DFT results

Compound & Space group & Case & observed & Theory & Remark & Result \\
\hline
SiH3Cl & Cmc21 & - & - & RPA@r²SCAN & - & E_f -0.37 eV atom⁻¹ \\
La2Cu2Au3 & #12 & 2 GPa & - & r2SCAN & - & longest Cu–X distance (X = first-shell neighbor) 3.462 Å; ΔV/V -2.072 % \\
Cs2KRbMg2Cd2Sb4 & Fmm2 & -1.2% uniaxial strain along [100] & - & TASK & - & harmonic mean of the directional hole effective masses 0.463 m0 \\
Sn3As4 & #215 & 3 GPa & - & B3PW91 & - & computed bandgap energy 1.51 eV \\
La6P2SbAs3 & #8 & constrained to the Y6P2SbAs3 lattice & - & r2SCAN & - & average DOS within approximately ±0.4 eV of the Fermi level 0.185 states/eV per atom \\
Ru2CuNiAl4 & #99 & - & - & PBEsol & - & wavenumber of the lowest-lying optical phonon at the Brillouin zone centre (negative if imaginary) 103.7 cm-1 \\
Ba2CaSb2 & #164 & - & - & HSE12 & - & me* 0.38 m0 \\
TiAu4 & #62 & - & - & PBEsol & - & wavenumber of the lowest-lying optical phonon at the Brillouin zone centre (negative if imaginary) 35.22 cm-1 \\
Zr3Ti2VCu2 & C2 & - & - & PBEsol+DMFT & - & largest persistent d-electron local moment in the paramagnet 1.174 Bohr magnetons; max. d-shell μ_inst 2.269 Bohr magnetons; ratio of the quasiparticle effective mass to the band mass 1.501 \\
tantalum monoboride (TaB) & #63 & - & - & r2SCAN & - & E_f -0.87 eV atom⁻¹ \\
Au2CuSbS4 & #121 & - & - & HSE12 & - & computed bandgap energy 0.00 eV \\
Hf3O & #155 & - & - & PBEsol & doubtful & average nearest-neighbor distance ⟨dNN⟩ 2.221 Å; c 30.39 Å; mean bond length between the Hf site and its 2 nearest neighbours 2.222 Å \\
Y3Pt2Hg3 & #189 & - & - & r2SCAN & - & average volume per atom 22.9 Å³ per atom \\
Li2ZnSiSe2Te2 & #5 & - & - & rMGGAC & - & me* 0.33 m0 \\
Ti5Co2 & #15 & uniaxially strained by +2% along [010] & - & HSE12s & doubtful: the average over energy may be far from the value at the Fermi level itself, and can even change the other way & average DOS within approximately ±0.4 eV of the Fermi level 0.470 states/eV per atom \\
MnFePdNi & #10 & - & - & TM & not the ground state & net spin moment 1.85 μB/atom \\
ordered Ga0.625Al0.375As & #38 & - & - & PBEsol & - & E_f -0.36 eV atom⁻¹ \\
CF5NS2 & #2 & under biaxial strain of +2% in the (100) plane & - & r²SCAN0 & - & computed bandgap energy 5.72 eV \\
rock-salt zinc telluride & - & - & ZnTe (F-43m): volume 28.22 Å³/atom (diffraction) & PBEsol & - & average volume per atom 22.5 Å³ per atom \\
Ga2Al2BAs5 & #160 & - & - & HSE06 & - & computed lowest direct band-gap energy E_dir 0.913 eV \\
Sc4In3N7 & #107 & - & - & PBEsol & - & E_f -1.10 eV atom⁻¹ \\
Mg3Nb6O11 & #164 & - & volume 11.80 Å³/atom (diffraction) & PET-OMat-S (machine-learned potential) & - & average volume per atom 12.2 Å³ per atom \\
K2NbBr2I4 & #139 & - & - & PBEsol+DMFT & - & largest persistent d-electron local moment in the paramagnet 0.990 Bohr magnetons; max. d-shell μ_inst 1.729 Bohr magnetons \\
Ti2Zr2O & #123 & - & - & PBEsol & - & wavenumber of the lowest-lying optical phonon at the Brillouin zone centre (negative if imaginary) 122.8 cm-1 \\
Sr & Im-3m & +1.5% biaxial strain in the (111) plane & - & LDA & - & average DOS within approximately ±0.2 eV of the Fermi level 1.020 states/eV per atom; average vF 3.141 10⁵ m/s; E(ε) − E(0) 2.376 meV/atom; average in-plane stress (tensile positive) 0.539 GPa \\
ZnYGaSe2Te2 & #5 & - & - & PET-OMat-S (machine-learned potential) & - & E_f -0.80 eV atom⁻¹ \\
K2PdF6 & Fm-3m & - & - & r²SCAN+SOC & - & me* 2.22 m0 \\
ZnSn3O4 & #99 & - & - & HSE06@PBE & - & computed lowest direct band-gap energy E_dir 2.300 eV \\
AuPd2In2 & I4mm & - & - & PET-OMat-S (machine-learned potential) & without LO-TO splitting & highest optical phonon frequency at Γ 188 cm-1 \\
KRhF6 & #148 & under biaxial strain of +2% in the (10-10) plane & - & LDA & - & net spin moment 0.25 μB/atom \\
KTlAu2I4 & #23 & under biaxial strain of -1.2% in the (010) plane & - & r2SCAN & - & harmonic mean of the directional hole effective masses 2.351 m0; E(ε) − E(0) 0.607 meV/atom; average in-plane stress (tensile positive) -0.191 GPa \\
RbScGaF7 & Imma & - & - & HSE06 & - & median optical transition energy E_med 15.94 eV \\